Relaxed structures from a DFT study of Cr on B's site in BP (F-43m)

They can include metastable forms and reference structures, such as a clean host or a free molecule. Learned potentials proposed many of the starting structures, and made any amorphous part.

A periodic cell (B26CrP27, charge -1), relaxed in r2SCAN with forces of up to 0.19 eV/Å left:
54
Lattice="-6.8043 0 6.8043 0 6.8043 6.8043 -6.8043 6.8043 0" pbc="T T T"
B -2.284 4.519 2.288
B -4.546 6.803 2.275
B -6.807 9.059 2.275
P -3.42 3.384 3.411
P -5.68 5.659 3.401
P -7.951 7.929 3.403
B -4.543 4.536 4.544
B -6.814 6.795 4.549
B -9.073 9.064 4.545
B -2.283 6.79 4.562
B -4.546 9.064 4.553
B -6.82 11.33 4.564
P -5.678 3.459 5.69
P -7.952 5.661 5.68
P -3.411 5.654 5.68
P -10.152 7.93 5.695
P -5.681 7.928 5.68
P -7.957 10.198 5.681
Cr -5.72 1.078 5.757
B -6.832 4.534 6.829
B -9.077 6.781 6.832
B -4.549 6.793 6.822
B -11.298 9.128 6.822
B -6.816 9.062 6.822
B -2.283 9.06 6.807
B -9.076 11.337 6.82
B -4.545 11.328 6.806
P -7.955 3.383 7.943
P -10.223 5.654 7.945
P -5.691 5.657 7.948
P -7.954 7.925 7.95
P -3.406 7.929 7.947
P -5.678 10.203 7.947
P -12.515 7.895 7.957
P -10.212 10.205 7.982
P -7.946 12.463 7.962
B -6.838 6.775 9.085
B -9.077 9.058 9.101
B -4.546 9.062 9.08
B -11.361 11.339 9.1
B -6.816 11.334 9.083
B -9.079 13.598 9.083
P -5.699 7.914 10.141
P -7.959 5.652 10.228
P -10.216 7.92 10.223
P -12.496 10.197 10.223
P -7.932 10.205 10.211
P -10.216 12.479 10.213
B -6.868 9.06 11.319
B -11.356 13.564 11.316
B -9.082 11.332 11.354
P -7.992 7.927 12.483
P -10.215 10.197 12.488
P -12.501 12.426 12.501

A periodic cell (B63CrP64, charge -1), relaxed in r2SCAN:
128
Lattice="-9.0723 0 9.0723 0 9.0723 9.0723 -9.0723 9.0723 0" pbc="T T T"
P -3.401 3.4 3.4
P -5.672 5.671 3.399
P -7.94 7.94 3.399
P -10.204 10.204 3.398
B -4.536 4.537 4.535
B -6.808 6.808 4.535
B -9.072 9.072 4.534
B -11.337 11.337 4.535
P -5.672 3.4 5.671
P -7.938 5.669 5.668
P -3.4 5.671 5.671
P -10.207 7.938 5.668
P -5.67 7.938 5.668
P -12.475 10.206 5.668
P -7.938 10.206 5.668
P -10.206 12.475 5.668
B -6.807 4.537 6.806
B -9.074 6.804 6.803
B -4.536 6.808 6.806
B -11.341 9.071 6.803
B -6.804 9.073 6.803
B -13.609 11.337 6.806
B -9.071 11.341 6.803
B -11.337 13.609 6.807
P -7.94 3.4 7.939
P -10.207 5.667 7.937
P -5.669 5.669 7.938
P -12.477 7.938 7.937
P -7.938 7.937 7.937
P -3.4 7.939 7.939
P -14.744 10.204 7.939
P -10.207 10.207 7.936
P -5.668 10.206 7.937
P -12.475 12.475 7.938
P -7.938 12.476 7.937
P -10.204 14.744 7.939
B -6.772 2.301 9.075
B -9.072 4.535 9.071
B -11.341 6.804 9.07
B -6.804 6.804 9.072
B -13.61 9.073 9.071
B -9.073 9.072 9.071
B -4.535 9.072 9.071
B -11.341 11.341 9.072
B -6.804 11.341 9.07
B -13.609 13.609 9.075
B -9.072 13.61 9.071
B -11.373 15.845 9.075
P -10.204 3.4 10.203
P -12.475 5.669 10.205
P -7.938 5.668 10.206
P -14.744 7.94 10.203
P -10.207 7.937 10.206
P -5.668 7.938 10.206
P -12.476 10.206 10.206
P -7.938 10.206 10.206
P -3.4 10.204 10.203
P -14.727 12.49 10.2
P -10.207 12.476 10.206
P -5.67 12.475 10.205
P -12.49 14.727 10.2
P -7.94 14.744 10.203
P -16.914 10.303 10.3
P -10.303 16.914 10.301
B -11.337 4.536 11.336
B -6.803 4.536 11.341
B -13.609 6.808 11.336
B -9.072 6.805 11.34
B -4.536 6.804 11.34
B -11.341 9.073 11.339
B -6.804 9.072 11.339
B -13.609 11.342 11.341
B -9.073 11.34 11.339
B -4.536 11.338 11.336
B -11.342 13.609 11.34
B -6.808 13.609 11.336
B -15.845 9.076 11.37
B -18.141 11.372 11.371
B -9.076 15.846 11.371
B -11.372 18.141 11.371
P -10.206 5.669 12.474
P -12.475 7.938 12.474
P -7.938 7.938 12.476
P -14.728 10.201 12.488
P -10.207 10.206 12.475
P -5.669 10.206 12.474
P -17.016 12.489 12.488
P -12.474 12.474 12.472
P -7.939 12.475 12.474
P -14.743 14.743 12.472
P -10.201 14.727 12.488
P -12.489 17.016 12.488
B -11.337 6.807 13.607
B -6.803 6.803 13.607
B -13.609 9.076 13.607
B -9.072 9.072 13.608
B -15.876 11.342 13.607
B -11.342 11.343 13.607
B -6.807 11.338 13.607
B -18.141 13.609 13.607
B -13.609 13.609 13.607
B -9.076 13.609 13.607
B -11.341 15.876 13.607
B -13.608 18.141 13.607
P -10.204 7.94 14.743
P -12.49 10.201 14.726
P -7.94 10.204 14.743
P -14.743 12.473 14.741
P -10.201 12.489 14.726
P -17.016 14.727 14.726
P -12.473 14.744 14.742
P -14.727 17.016 14.726
B -11.373 9.076 15.843
B -6.772 9.069 15.843
B -9.076 11.373 15.843
B -18.141 15.845 15.843
B -13.609 11.343 15.874
B -15.875 13.609 15.874
B -11.342 13.609 15.874
B -13.609 15.875 15.874
P -10.302 10.303 16.912
P -16.913 16.914 16.911
P -12.489 12.489 17.015
P -14.728 14.727 17.015
Cr -9.071 9.073 18.14
B -11.372 11.372 18.14
B -13.609 13.609 18.139
B -15.845 15.845 18.14

A periodic cell (B63CrP64, atomic moments summing to 2.3 μB), relaxed in r2SCAN:
128
Lattice="-9.0723 0 9.0723 0 9.0723 9.0723 -9.0723 9.0723 0" pbc="T T T"
B -2.336 2.336 0.005
B -4.545 4.545 0
B -6.755 6.755 0.007
B -9.061 6.766 2.3
B -11.355 9.07 2.285
B -6.766 9.06 2.3
B -9.071 11.356 2.285
P -3.399 3.4 3.4
P -5.667 5.667 3.402
P -7.932 7.931 3.408
P -10.203 10.203 3.403
B -4.533 0 4.532
B -9.071 4.546 4.524
B -4.533 4.534 4.537
B 0 4.534 4.533
B -11.338 6.805 4.532
B -6.8 6.8 4.54
B -9.069 9.069 4.535
B -4.545 9.071 4.524
B -11.337 11.338 4.534
B -6.805 11.338 4.532
P -5.669 3.399 5.671
P -7.938 5.669 5.668
P -3.399 5.669 5.671
P -10.204 7.937 5.668
P -5.669 7.937 5.669
P -12.471 10.204 5.668
P -7.937 10.204 5.668
P -10.204 12.471 5.668
B -9.067 2.327 6.746
B -2.326 9.067 6.747
B -11.343 4.542 6.799
B -6.803 4.537 6.804
B -13.606 6.803 6.802
B -9.071 6.803 6.803
B -4.536 6.804 6.804
B -15.849 9.067 6.785
B -11.338 9.07 6.803
B -6.803 9.071 6.803
B -13.605 11.337 6.804
B -9.07 11.338 6.803
B -4.542 11.343 6.8
B -11.337 13.605 6.803
B -9.068 15.849 6.785
P -7.938 3.404 7.936
P -10.206 5.67 7.936
P -5.669 5.669 7.936
P -12.472 7.935 7.937
P -7.938 7.938 7.936
P -3.403 7.938 7.937
P -14.735 10.202 7.939
P -10.205 10.205 7.936
P -5.67 10.205 7.936
P -12.472 12.472 7.937
P -7.936 12.471 7.936
P -10.203 14.734 7.938
B -9.072 4.536 9.07
B -4.535 4.535 9.068
B -11.338 6.803 9.071
B -6.804 6.804 9.07
B -13.603 9.069 9.072
B -9.071 9.072 9.071
B -4.536 9.072 9.07
B -11.338 11.338 9.071
B -6.803 11.338 9.071
B -15.853 11.357 9.071
B -9.068 13.603 9.072
B -11.356 15.853 9.071
P -10.207 3.405 10.203
P -12.472 5.668 10.204
P -7.938 5.67 10.204
P -14.729 7.93 10.208
P -10.205 7.937 10.205
P -5.67 7.938 10.204
P -12.472 10.204 10.205
P -7.937 10.205 10.205
P -3.404 10.206 10.203
P -14.729 12.485 10.201
P -10.205 12.471 10.205
P -5.668 12.472 10.204
P -12.485 14.729 10.202
P -7.93 14.728 10.209
P -16.9 10.268 10.311
P -10.266 16.901 10.31
B -11.337 4.537 11.34
B -6.804 4.536 11.337
B -13.599 6.801 11.343
B -9.071 6.804 11.339
B -4.536 6.804 11.337
B -11.338 9.071 11.339
B -6.804 9.071 11.339
B -13.607 11.339 11.337
B -9.071 11.338 11.339
B -4.536 11.337 11.34
B -11.338 13.607 11.337
B -6.8 13.599 11.343
P -10.205 5.67 12.474
P -12.471 7.938 12.475
P -7.938 7.937 12.473
P -14.729 10.201 12.484
P -10.206 10.206 12.473
P -5.67 10.204 12.473
P -17.012 12.484 12.481
P -12.475 12.474 12.468
P -7.938 12.471 12.475
P -14.741 14.741 12.471
P -10.201 14.728 12.483
P -12.484 17.012 12.481
B -11.337 6.804 13.609
B -6.803 6.803 13.605
B -9.072 9.072 13.608
B -11.342 11.343 13.6
B -6.803 11.337 13.609
B -13.608 13.608 13.605
P -10.203 7.939 14.742
P -12.507 10.202 14.707
P -7.939 10.203 14.742
P -14.745 12.473 14.737
P -10.202 12.507 14.707
P -17.01 14.727 14.727
P -12.473 14.745 14.737
P -14.727 17.011 14.726
B -15.875 13.606 15.874
P -10.44 10.44 16.793
P -16.879 16.879 16.943
P -12.512 12.511 17.013
P -14.723 14.723 17.012
Cr -9.16 9.163 18.016

A periodic cell (B26CrP27, charge +1, atomic moments summing to 1.7 μB), relaxed in r2SCAN with forces of up to 0.15 eV/Å left:
54
Lattice="-6.8043 0 6.8043 0 6.8043 6.8043 -6.8043 6.8043 0" pbc="T T T"
Cr -6.805 6.805 0.151
B -2.303 0.023 2.297
B -0.016 2.305 2.297
B -6.79 4.501 2.297
B -4.503 6.784 2.297
P -3.403 3.403 3.388
P -5.676 5.674 3.401
P -7.934 7.936 3.401
B -4.524 0.019 4.517
B -6.794 2.28 4.518
B -2.267 2.27 4.531
B -9.071 4.538 4.539
B -4.539 4.537 4.531
B -0.012 4.527 4.518
B -6.805 6.805 4.538
B -2.282 6.788 4.517
B -4.538 9.073 4.539
P -5.677 3.412 5.659
P -7.939 5.672 5.662
P -3.414 5.675 5.658
P -10.196 7.936 5.658
P -5.671 7.939 5.662
P -7.933 10.199 5.659
B -4.508 2.298 6.77
B -6.805 4.541 6.802
B -2.298 4.509 6.769
B -9.07 6.805 6.803
B -4.54 6.806 6.803
B -6.805 9.07 6.803
P -7.939 3.41 7.923
P -10.2 5.668 7.923
P -5.672 5.673 7.928
P -7.937 7.937 7.928
P -3.41 7.942 7.923
P -10.207 10.207 7.939
P -5.671 10.201 7.923
P -12.311 8.102 8.082
P -8.104 12.313 8.082
B -9.072 4.537 9.067
B -4.543 4.544 9.073
B -6.805 6.805 9.067
B -9.066 9.067 9.073
B -4.538 9.074 9.067
P -7.937 5.671 10.189
P -10.196 7.936 10.211
P -5.672 7.94 10.189
P -12.479 10.22 10.211
P -7.935 10.195 10.211
P -10.218 12.479 10.211
P -8.021 8.016 12.365
P -12.393 12.4 12.365
P -10.207 10.207 12.47
B -9.09 9.091 13.599
B -11.324 11.324 13.599

A periodic cell (B26CrP27, charge +1, net moment 2 μB), relaxed in HSE06 with forces of up to 0.12 eV/Å left:
54
Lattice="-6.8043 0 6.8043 0 6.8043 6.8043 -6.8043 6.8043 0" pbc="T T T"
Cr -6.804 6.806 0.164
B -2.305 0.022 2.299
B -0.014 2.308 2.3
B -6.789 4.498 2.3
B -4.498 6.784 2.299
P -3.401 3.403 3.389
P -5.675 5.674 3.401
P -7.933 7.937 3.401
B -4.524 0.019 4.517
B -6.791 2.279 4.518
B -2.266 2.27 4.53
B -9.072 4.536 4.542
B -4.537 4.537 4.53
B -0.011 4.528 4.518
B -6.804 6.805 4.539
B -2.279 6.787 4.517
B -4.536 9.075 4.542
P -5.676 3.413 5.657
P -7.938 5.671 5.663
P -3.414 5.676 5.656
P -10.193 7.935 5.656
P -5.67 7.939 5.663
P -7.931 10.198 5.657
B -4.503 2.302 6.764
B -6.803 4.541 6.803
B -2.3 4.505 6.764
B -9.068 6.806 6.803
B -4.539 6.805 6.803
B -6.805 9.07 6.803
P -7.938 3.409 7.922
P -10.198 5.668 7.923
P -5.671 5.673 7.929
P -7.936 7.937 7.93
P -3.409 7.943 7.923
P -10.206 10.207 7.942
P -5.669 10.202 7.922
P -12.293 8.118 8.093
P -8.119 12.296 8.093
B -9.072 4.535 9.067
B -4.542 4.544 9.076
B -6.803 6.805 9.069
B -9.065 9.067 9.076
B -4.536 9.075 9.067
P -7.938 5.669 10.187
P -10.194 7.937 10.214
P -5.669 7.942 10.187
P -12.477 10.221 10.215
P -7.934 10.194 10.215
P -10.218 12.478 10.214
P -8.025 8.022 12.362
P -12.387 12.394 12.362
P -10.206 10.208 12.473
B -9.089 9.091 13.603
B -11.322 11.324 13.603

A periodic cell (B26CrP27, charge -1), relaxed in HSE06:
54
Lattice="-6.8043 0 6.8043 0 6.8043 6.8043 -6.8043 6.8043 0" pbc="T T T"
Cr -6.796 6.798 0.011
B -6.798 4.508 2.288
B -9.086 6.798 2.289
P -3.394 3.396 3.392
P -5.665 5.666 3.388
P -7.927 7.93 3.388
B -4.532 4.534 4.537
B -6.796 6.798 4.533
B -9.06 9.062 4.537
P -5.667 3.391 5.659
P -7.932 5.662 5.659
P -3.389 5.668 5.66
P -10.203 7.928 5.66
P -5.66 7.933 5.659
P -7.925 10.205 5.659
B -6.796 4.529 6.802
B -9.066 6.798 6.802
B -4.526 6.798 6.802
B -11.315 9.084 6.8
B -6.796 9.067 6.802
B -9.081 11.316 6.8
P -7.931 3.39 7.923
P -10.204 5.663 7.923
P -5.661 5.663 7.929
P -7.931 7.932 7.929
P -3.388 7.933 7.923
P -10.198 10.2 7.913
P -5.662 10.205 7.923
P -12.378 8.021 8.028
P -8.019 12.379 8.028
B -9.06 4.534 9.066
B -11.311 6.797 9.093
B -6.796 6.798 9.072
B -13.599 9.088 9.093
B -9.065 9.067 9.07
B -4.532 9.062 9.066
B -11.332 11.333 9.07
P -7.928 5.665 10.202
P -10.196 7.92 10.196
P -5.664 7.931 10.202
P -12.478 10.201 10.194
P -7.918 10.199 10.194
P -10.201 12.48 10.196
B -9.084 6.808 11.318
B -11.331 9.067 11.334
B -6.808 9.089 11.316
B -13.588 11.311 11.316
B -9.065 11.333 11.334
B -11.312 13.592 11.318
P -8.027 8.032 12.374
P -12.37 12.368 12.374
P -10.198 10.2 12.47
B -9.092 9.095 13.588
B -11.305 11.306 13.588

A periodic cell (B26CrP27, charge +3), relaxed in HSE06:
54
Lattice="-6.8043 0 6.8043 0 6.8043 6.8043 -6.8043 6.8043 0" pbc="T T T"
B -2.257 2.277 0.028
B -4.53 4.545 0.021
B -2.262 0.036 2.285
B -4.529 2.277 2.277
B -0.016 2.294 2.296
B -6.775 4.542 2.285
B -2.284 4.526 2.26
B -4.521 6.785 2.288
P -3.403 3.406 3.401
P -5.664 5.686 3.422
P -7.923 7.948 3.422
B -4.527 0.024 4.537
B -6.782 2.28 4.538
B -2.285 2.263 4.528
B -4.542 4.527 4.529
B -9.062 4.548 4.553
B -6.793 6.817 4.557
B -4.518 9.087 4.578
P -5.67 3.419 5.677
P -7.927 5.682 5.676
P -3.483 5.671 5.69
P -10.196 7.937 5.677
P -5.662 7.949 5.682
P -7.943 10.12 5.682
Cr -1.032 5.765 5.75
B -4.534 2.274 6.778
B -2.299 4.512 6.801
B -6.794 4.552 6.814
B -9.061 6.813 6.811
B -4.537 6.834 6.84
B -6.78 9.074 6.839
P -7.92 3.423 7.941
P -10.193 5.688 7.935
P -5.663 5.681 7.941
P -7.933 7.944 7.938
P -3.391 7.954 7.948
P -5.657 10.219 7.948
P -10.21 10.2 8.005
P -7.926 12.489 8.037
P -12.378 8.048 8.068
B -4.525 4.576 9.089
B -6.777 6.836 9.067
B -9.034 9.082 9.091
P -7.922 5.683 10.109
P -10.203 7.995 10.215
P -5.658 7.952 10.21
P -12.415 10.208 10.216
P -7.926 10.23 10.223
P -10.185 12.486 10.221
B -6.817 4.514 11.293
B -9.091 6.79 11.305
P -7.913 8.02 12.493
P -10.183 10.226 12.493
P -12.401 12.487 12.48

A periodic cell (B26CrP27, charge +3, net moment 2 μB), relaxed in HSE06 with forces of up to 0.16 eV/Å left:
54
Lattice="-6.8043 0 6.8043 0 6.8043 6.8043 -6.8043 6.8043 0" pbc="T T T"
B -2.27 2.293 0.029
B -4.513 4.522 0.02
B -2.278 0.031 2.3
B -4.527 2.282 2.285
B -0.019 2.28 2.274
B -6.777 4.524 2.304
B -2.277 4.535 2.267
B -4.542 6.785 2.257
P -3.395 3.413 3.404
P -5.663 5.686 3.422
P -7.925 7.942 3.42
B -4.516 0.023 4.528
B -6.776 2.301 4.533
B -2.28 2.268 4.531
B -4.523 4.541 4.534
B -9.059 4.546 4.551
B -6.793 6.816 4.552
B -4.522 9.079 4.566
P -5.665 3.433 5.675
P -7.926 5.681 5.677
P -3.456 5.697 5.703
P -10.187 7.933 5.672
P -5.665 7.944 5.681
P -7.926 10.136 5.676
Cr -0.957 5.831 5.844
B -4.552 2.255 6.76
B -6.794 4.556 6.815
B -9.056 6.812 6.811
B -4.536 6.841 6.843
B -6.777 9.075 6.833
B -9.122 11.293 6.829
P -7.924 3.425 7.937
P -10.191 5.682 7.93
P -5.665 5.684 7.941
P -7.93 7.942 7.937
P -12.379 8.042 8.043
P -3.393 7.959 7.955
P -10.219 10.188 7.998
P -5.659 10.213 7.952
P -7.984 12.422 8.101
B -4.532 4.567 9.082
B -6.778 6.835 9.072
B -9.048 9.071 9.082
P -7.924 5.685 10.137
P -10.221 7.977 10.193
P -5.662 7.955 10.212
P -12.423 10.204 10.207
P -7.929 10.214 10.225
P -10.193 12.478 10.222
B -6.799 4.498 11.29
B -9.099 6.87 11.301
P -7.968 8.071 12.434
P -10.184 10.216 12.489
P -12.337 12.452 12.455

A periodic cell (B26CrP27, charge -3), relaxed in HSE06 with forces of up to 0.15 eV/Å left:
54
Lattice="-6.8043 0 6.8043 0 6.8043 6.8043 -6.8043 6.8043 0" pbc="T T T"
B -2.289 4.519 2.287
B -4.558 6.806 2.283
B -6.806 9.053 2.284
P -3.43 3.377 3.416
P -5.688 5.655 3.396
P -7.957 7.924 3.396
B -4.555 4.528 4.554
B -6.818 6.793 4.553
B -2.284 6.796 4.565
B -9.086 9.055 4.554
B -4.547 9.065 4.553
B -6.816 11.324 4.562
Cr -5.708 1.092 5.705
P -5.689 3.429 5.682
P -3.407 5.647 5.681
P -7.955 5.655 5.687
P -10.185 7.923 5.682
P -5.682 7.929 5.683
P -7.964 10.204 5.679
B -6.821 4.524 6.832
B -9.087 6.791 6.829
B -4.549 6.789 6.825
B -2.281 9.05 6.807
B -6.822 9.063 6.825
B -4.56 11.328 6.804
B -9.059 11.354 6.848
B -11.307 9.112 6.911
P -7.953 3.373 7.947
P -10.238 5.659 7.945
P -10.182 10.23 7.935
P -7.888 12.53 7.881
P -5.687 5.653 7.958
P -7.958 7.924 7.957
P -3.403 7.924 7.955
P -12.45 7.969 7.968
P -5.686 10.209 7.953
B -6.831 6.781 9.094
B -9.084 9.07 9.097
B -4.561 9.05 9.086
B -11.343 11.33 9.095
B -6.844 11.351 9.069
B -9.065 13.572 9.072
P -7.96 5.652 10.227
P -10.216 7.914 10.218
P -5.702 7.907 10.185
P -12.501 10.199 10.216
P -7.926 10.204 10.204
P -10.207 12.487 10.203
B -6.912 9.073 11.336
B -11.345 13.497 11.329
B -9.083 11.329 11.351
P -7.982 7.918 12.481
P -10.214 10.198 12.494
P -12.493 12.428 12.47

A periodic cell (B26CrP27, charge -2, net moment 1 μB), relaxed in HSE06 with forces of up to 0.15 eV/Å left:
54
Lattice="-6.8043 0 6.8043 0 6.8043 6.8043 -6.8043 6.8043 0" pbc="T T T"
B -2.286 4.519 2.283
B -4.55 6.809 2.279
B -6.805 9.055 2.28
P -3.423 3.38 3.413
P -5.684 5.658 3.395
P -7.954 7.926 3.397
B -6.815 6.795 4.549
B -4.552 4.526 4.552
B -2.291 6.788 4.566
B -9.084 9.055 4.554
B -4.547 9.064 4.555
B -6.823 11.32 4.566
Cr -5.739 1.066 5.739
P -5.683 3.438 5.701
P -3.409 5.643 5.684
P -7.952 5.658 5.68
P -10.173 7.924 5.704
P -5.683 7.928 5.681
P -7.968 10.202 5.683
B -6.832 4.53 6.833
B -9.078 6.782 6.834
B -4.548 6.79 6.823
B -6.82 9.064 6.822
B -2.287 9.052 6.806
B -9.066 11.347 6.85
B -4.552 11.324 6.803
B -11.283 9.137 6.879
P -7.956 3.371 7.944
P -10.235 5.656 7.943
P -7.899 12.52 7.894
P -5.688 5.655 7.954
P -7.956 7.926 7.954
P -3.403 7.922 7.954
P -12.457 7.958 7.951
P -10.181 10.234 7.962
P -5.686 10.209 7.951
B -6.843 6.771 9.089
B -9.078 9.066 9.105
B -4.554 9.056 9.084
B -11.352 11.336 9.104
B -6.837 11.353 9.068
B -9.065 13.578 9.074
P -7.965 5.646 10.233
P -10.215 7.917 10.222
P -5.706 7.906 10.156
P -12.5 10.198 10.221
P -7.926 10.217 10.198
P -10.2 12.487 10.2
B -6.907 9.067 11.324
B -11.347 13.518 11.321
B -9.083 11.331 11.354
P -7.997 7.926 12.475
P -10.214 10.197 12.492
P -12.489 12.417 12.473

A periodic cell (B26CrP27, charge +2, net moment 3 μB), relaxed in HSE06 with forces of up to 0.16 eV/Å left:
54
Lattice="-6.8043 0 6.8043 0 6.8043 6.8043 -6.8043 6.8043 0" pbc="T T T"
B -2.281 2.3 0.02
B -4.507 4.525 0.02
B -2.288 0.028 2.311
B -4.523 2.283 2.286
B -0.024 2.261 2.255
B -6.779 4.517 2.311
B -4.55 6.777 2.251
P -3.388 3.416 3.407
P -5.665 5.68 3.424
P -7.929 7.945 3.424
B -4.502 0.027 4.528
B -6.781 2.305 4.527
B -2.259 2.286 4.542
B -9.069 4.542 4.549
B -4.519 4.545 4.541
B -6.796 6.813 4.555
B -4.533 9.078 4.554
P -5.667 3.433 5.668
P -7.934 5.677 5.672
P -3.44 5.701 5.692
P -10.179 7.942 5.667
P -5.664 7.945 5.68
P -7.907 10.168 5.691
Cr -0.929 5.877 5.907
B -4.56 2.247 6.758
B -6.797 4.556 6.811
B -9.056 6.813 6.812
B -4.534 6.835 6.837
B -6.775 9.074 6.837
B -9.124 11.288 6.845
P -7.932 3.426 7.933
P -10.185 5.676 7.932
P -5.666 5.685 7.939
P -7.926 7.943 7.94
P -12.401 8.017 8.018
P -3.393 7.957 7.952
P -10.232 10.183 7.989
P -5.654 10.217 7.951
P -7.996 12.418 8.12
B -9.066 4.544 9.081
B -4.541 4.555 9.08
B -6.777 6.833 9.077
B -9.055 9.07 9.079
P -7.916 5.69 10.161
P -10.227 7.969 10.188
P -5.656 7.954 10.216
P -12.449 10.187 10.186
P -7.935 10.214 10.222
P -10.202 12.479 10.221
B -9.103 6.859 11.292
B -13.546 11.311 11.295
P -7.978 8.088 12.43
P -12.332 12.433 12.427
P -10.199 10.217 12.484

A periodic cell (B26CrP27, charge +3, net moment 2 μB), relaxed in HSE06 with forces of up to 0.19 eV/Å left:
54
Lattice="-6.8043 0 6.8043 0 6.8043 6.8043 -6.8043 6.8043 0" pbc="T T T"
Cr -6.809 6.808 0.22
P -3.401 3.403 3.396
P -5.674 5.671 3.404
P -7.932 7.939 3.404
B -4.529 0.017 4.514
B -6.791 2.275 4.516
B -2.266 2.269 4.51
B -4.536 4.537 4.511
B -6.803 6.805 4.512
B -2.275 6.789 4.513
P -5.671 3.418 5.66
P -7.935 5.674 5.676
P -3.419 5.671 5.66
P -10.187 7.939 5.659
P -5.672 7.937 5.676
P -7.936 10.193 5.66
B -4.49 2.313 6.746
B -2.312 4.493 6.746
B -6.801 4.54 6.781
B -9.069 6.807 6.781
B -4.538 6.804 6.781
B -6.806 9.071 6.781
P -7.935 3.412 7.937
P -10.196 5.669 7.936
P -5.672 5.674 7.944
P -7.935 7.936 7.944
P -3.411 7.941 7.936
P -5.671 10.199 7.937
P -10.206 10.207 7.96
P -12.25 8.16 8.105
P -8.161 12.251 8.108
B -6.813 2.31 9.089
B -9.068 4.538 9.052
B -4.546 4.547 9.065
B -11.301 6.788 9.087
B -6.803 6.805 9.053
B -2.305 6.823 9.087
B -9.062 9.063 9.065
B -4.538 9.071 9.051
B -6.793 11.299 9.09
P -7.938 5.669 10.203
P -10.194 7.939 10.231
P -5.669 7.942 10.203
P -12.474 10.225 10.232
P -7.938 10.19 10.232
P -10.219 12.475 10.232
B -6.816 4.532 11.321
B -11.338 9.078 11.332
B -9.074 11.338 11.332
P -8.025 8.021 12.373
P -12.39 12.398 12.378
P -10.206 10.209 12.495
B -9.088 9.09 13.59
B -11.325 11.327 13.591

A periodic cell (B26CrP27, charge -1, net moment 2 μB), relaxed in HSE06 with forces of up to 0.13 eV/Å left:
54
Lattice="-6.8043 0 6.8043 0 6.8043 6.8043 -6.8043 6.8043 0" pbc="T T T"
B -2.324 2.324 0.015
B -4.479 4.483 0.015
B -4.541 2.263 2.289
B -6.807 4.535 2.277
B -2.261 4.543 2.289
B -9.075 6.797 2.28
B -4.532 6.813 2.28
B -6.8 9.075 2.277
P -3.401 3.403 3.413
P -5.67 5.674 3.393
P -7.937 7.937 3.393
B -6.818 2.309 4.527
B -9.069 4.539 4.545
B -11.301 6.788 4.53
B -6.804 6.806 4.54
B -2.306 6.823 4.53
B -4.539 9.072 4.545
B -6.79 11.302 4.527
B -4.542 4.543 4.553
B -9.066 9.068 4.553
P -5.671 3.401 5.678
P -7.935 5.674 5.672
P -3.402 5.674 5.676
P -10.205 7.937 5.676
P -5.673 7.937 5.672
P -7.936 10.21 5.678
B -6.805 4.538 6.819
B -9.069 6.804 6.819
B -4.538 6.807 6.819
B -11.326 9.085 6.821
B -6.802 9.073 6.819
B -9.086 11.33 6.821
P -7.94 3.402 7.942
P -10.206 5.671 7.944
P -5.672 5.673 7.949
P -7.935 7.938 7.949
P -3.402 7.94 7.944
P -10.206 10.207 7.931
P -5.667 10.208 7.942
P -12.435 7.979 7.986
P -7.976 12.436 7.986
B -6.803 6.805 9.1
B -9.072 9.076 9.084
B -11.339 11.34 9.084
P -7.934 5.677 10.234
P -10.219 7.93 10.195
P -5.673 7.934 10.234
P -12.486 10.192 10.191
P -7.925 10.223 10.192
P -10.193 12.485 10.195
P -8.127 8.14 12.364
P -12.285 12.275 12.364
P -10.206 10.207 12.484
Cr -6.804 6.805 13.409

A periodic cell (B26CrP27, charge -1, net moment 4 μB), relaxed in HSE06 with forces of up to 0.15 eV/Å left:
54
Lattice="-6.8043 0 6.8043 0 6.8043 6.8043 -6.8043 6.8043 0" pbc="T T T"
B -6.804 4.521 2.302
B -9.086 6.805 2.302
B -4.521 6.806 2.302
B -6.803 9.09 2.302
P -3.401 3.403 3.403
P -5.67 5.671 3.405
P -7.937 7.939 3.405
B -9.073 4.536 4.548
B -6.804 6.805 4.548
B -4.535 9.075 4.548
B -4.536 4.538 4.553
B -9.071 9.073 4.553
P -5.674 3.396 5.671
P -7.939 5.671 5.673
P -3.393 5.675 5.671
P -10.214 7.935 5.671
P -5.669 7.94 5.673
P -7.934 10.215 5.671
B -9.101 2.301 6.802
B -6.804 4.534 6.814
B -9.076 6.804 6.815
B -4.531 6.807 6.815
B -11.337 9.078 6.819
B -6.803 9.077 6.814
B -9.075 11.337 6.819
B -4.506 11.31 6.802
P -7.938 3.393 7.936
P -10.217 5.67 7.936
P -5.669 5.671 7.94
P -7.939 7.939 7.94
P -3.39 7.941 7.936
P -10.206 10.207 7.933
P -5.67 10.217 7.936
P -12.397 8.019 8.066
P -8.015 12.396 8.066
B -9.068 4.541 9.075
B -6.804 6.805 9.082
B -9.071 9.073 9.085
B -4.539 9.07 9.075
B -11.341 11.342 9.084
P -7.938 5.671 10.21
P -10.213 7.926 10.202
P -5.669 7.94 10.21
P -12.487 10.201 10.202
P -7.924 10.214 10.202
P -10.199 12.489 10.202
B -9.106 6.817 11.31
B -6.815 9.109 11.311
B -13.597 11.306 11.311
B -11.306 13.598 11.31
P -8.113 8.119 12.31
P -12.299 12.296 12.31
P -10.206 10.208 12.493
Cr -6.804 6.805 13.505
